Zn4SSe2Te (space group P3m1) was studied in PBE (remark: doubtful: it includes the strain energy of another functional's geometry), where its formation energy equals -0.63 eV/atom.
LaZn2 (space group P6/mmm) was studied in SCAN (remark: doubtful: it includes the strain energy of another functional's geometry), where its formation energy equals -0.39 eV/atom. When LaZn2 (Imma) is measured, the formation enthalpy is -101 kJ/mol (give or take 0.061, at 298 K, by solution calorimetry in tin).
YAl4BN6 (space group P3m1) was studied in WC (remark: doubtful: it includes the strain energy of another functional's geometry), where its formation energy equals -1.37 eV/atom.
SnGeSb4S8 (space group R-3m) was studied in LDA (remark: doubtful: it includes the strain energy of another functional's geometry), where its formation energy equals -0.33 eV/atom.
TaTi2C2Si (space group P-6m2) was studied in PBE, where its formation energy equals -0.81 eV/atom.
AlGa2PAs2 (space group Imm2) was studied in PET-OMat-S (machine-learned potential), where its formation energy equals -0.42 eV/atom.
ZrO2 (space group Pca21) was studied in r2SCAN+rVV10, where its formation energy equals -3.80 eV/atom. Experiment gives ZrO2 (phase not stated) a formation enthalpy of -258.2 kcal/mol (298 K).
Within r2SCAN, TaZrN (space group P4/nmm) is found to have a formation energy of -0.83 eV/atom.
TaWCN (space group Pmm2) was studied in PBEsol, where its formation energy equals -0.76 eV/atom.
DyVB4 (space group Pbam) was studied in PBE, where its formation energy equals -0.71 eV/atom.
Sc3InN4 (space group Pm-3m) was studied in PBE (remark: doubtful: it includes the strain energy of another functional's geometry), where its formation energy equals -1.54 eV/atom.
Within r2SCAN, SrZnOTe (space group Cmcm) (remark: doubtful: it includes the strain energy of another functional's geometry) is found to have a formation energy of -1.56 eV/atom.
KTaO3 (space group Pm-3m) (started as R3c) was studied in r2SCAN, where its formation energy equals -2.95 eV/atom. Measurements on it find a formation enthalpy of -1408 kJ/mol (perovskite, powder, calorimetry).
Ru2CoAg (space group Pmmm) was studied in MACE-MPA-0 (machine-learned potential), where its formation energy equals 0.49 eV/atom.
Within PBE, In3Al3P5As (space group Pmm2) is found to have a formation energy of -0.40 eV/atom.
Hf2ZrGeO8 (space group Amm2) was studied in LDA (remark: doubtful: it includes the strain energy of another functional's geometry), where its formation energy equals -3.26 eV/atom.
ordered Ta0.5Nb0.5N (space group P3m1) was studied in LDA (remark: doubtful: it includes the strain energy of another functional's geometry), where its formation energy equals -1.11 eV/atom.
wurtzite Si0.5Ge0.5 (space group P6_3mc) was studied in PBEsol, where its formation energy equals 0.03 eV/atom.
Within PBE, B2 MgAg is found to have a formation energy of -0.24 eV/atom. Experiment gives it a formation enthalpy of -9.2 kcal/mol (298 K).
Within PBE, WTeO6 (space group I4/m) is found to have a formation energy of -1.44 eV/atom.
Within PBE, ordered HgSe0.25Te0.75 (space group P3m1) is found to have a formation energy of -0.16 eV/atom.
Within PW91, SrYCoO4 (space group Cmmm) (Amm2 configuration, 67% heteroatomic pairs) (remark: doubtful: it includes the strain energy of another functional's geometry) is found to have a formation energy of -2.52 eV/atom.
Within r2SCAN, Mn3GaN (manganese gallium nitride) (space group Pm-3m) (ferromagnetically ordered) (remark: doubtful: it includes the strain energy of another functional's geometry) is found to have a formation energy of -0.11 eV/atom.
TaMoSe3S (space group P3m1) was studied in PBE+D3(BJ), where its formation energy equals -0.80 eV/atom.